Computed values

Compound & Symmetry & Theory & Result & lab value \\
\hline
cubic PbFeO$_3$ & Pm$\bar{3}$m & DFT-LDA & electronic density of states near the Fermi level (within about 0.2 eV) 0.337 states/eV per atom; spin polarization near the Fermi level 3.17 %; largest local spin magnetic moment μ$_{spin}$ 2.668 μ_B & PbFeO3 (charge-ordered orthorhombic perovskite superstructure, Cmcm): ordered moment 3.8 μB (for Fe, 2 K, neutron powder diffraction) \\
rhombohedral YCoF$_6$ & R$\bar{3}$ & DFT (PBEsol) & B$_0$ 7 GPa & - \\